Calculated properties

## PbSe, sheet
GFN1-xTB (tight binding) results
remark: without LO-TO splitting
highest optical phonon frequency at Γ: 200 cm^-1

## AuIn2Sb2 (P-1, No. 2)
PET-OMAD-S (machine-learned potential) results
remark: without LO-TO splitting
highest optical phonon frequency at Γ: 141 cm^-1

## anti-NiAs-type niobium(III) nitride
PBE results
remark: without LO-TO splitting
highest optical phonon frequency at Γ: 639 cm^-1

## 2H-tungsten(IV) selenide (P6_3/mmc, No. 194), -0.75% biaxial strain in the (0001) plane
PET-MAD-S 1.6+D3(BJ) (machine-learned potential) results
remark: without LO-TO splitting
highest optical phonon frequency at Γ: 315 cm^-1
measured: unstrained WSe2 (P63/mmc): highest zone-centre phonon = 310 cm⁻¹ (resonant Raman scattering)

## ordered Ge0.5Si0.5O2 (P-42_1m, No. 113), +1% uniaxial strain along [001]
PBEsol results
remark: without LO-TO splitting
highest optical phonon frequency at Γ: 871 cm^-1

## α-quartz silicon(IV) oxide, -1.5% biaxial strain in the (0001) plane, other dimensions held
Vashishta (force field) results
remark: without LO-TO splitting
highest optical phonon frequency at Γ: 601 cm^-1
measured: unstrained SiO2 (P3221): highest zone-centre phonon = 1157 cm⁻¹ (1.5 K, infrared reflectivity fit)

## wurtzite cadmium(II) selenide (P6_3mc, No. 186), -0.75% biaxial strain in the (0001) plane
PBEsol results
remark: without LO-TO splitting
highest optical phonon frequency at Γ: 187 cm^-1

## lutetium orthotantalate (P-4m2, No. 115), at 3 GPa
PET-OMat-S (machine-learned potential) results
remark: without LO-TO splitting
highest optical phonon frequency at Γ: 671 cm^-1

## ordered PbTe0.5S0.5 (P4/mmm, No. 123)
PBE results
remark: without LO-TO splitting
highest optical phonon frequency at Γ: 85 cm^-1

## bismuth tellurium iodide, free-standing 2D crystal, -1% biaxial strain in its plane
r2SCAN results
remark: without LO-TO splitting
highest optical phonon frequency at Γ: 158 cm^-1

## ScTaO4 (P-1)
SevenNet-l3i5 (machine-learned potential) results
remark: without LO-TO splitting
highest optical phonon frequency at Γ: 768 cm^-1

## In3PAs2 (Pmm2, No. 25), +1% biaxial strain in the (001) plane
GFN1-xTB (tight binding) results
remark: without LO-TO splitting
highest optical phonon frequency at Γ: 333 cm^-1

## hafnium(IV) oxide (P4_2/nmc, No. 137), at 9 GPa
LDA results
remark: without LO-TO splitting
highest optical phonon frequency at Γ: 720 cm^-1
measured: HfO2 (P21/c) at ambient pressure: highest zone-centre phonon = 773 cm⁻¹ (Raman scattering)

## ZnO (F-43m), -4.5% biaxial strain in the (110) plane, other dimensions held
PBEsol results
remark: without LO-TO splitting
highest optical phonon frequency at Γ: 481 cm^-1
measured: unstrained ZnO (P63mc): highest zone-centre phonon = 551.7 cm⁻¹ (single crystal, 10 K, inelastic neutron scattering)

## TaWCo6 (P-6m2)
PET-OMat-S (machine-learned potential) results
remark: without LO-TO splitting
highest optical phonon frequency at Γ: 289 cm^-1

## SnGeSi6 (R3m), +3.6% biaxial strain in the (0001) plane
PBE results
remark: without LO-TO splitting
highest optical phonon frequency at Γ: 452 cm^-1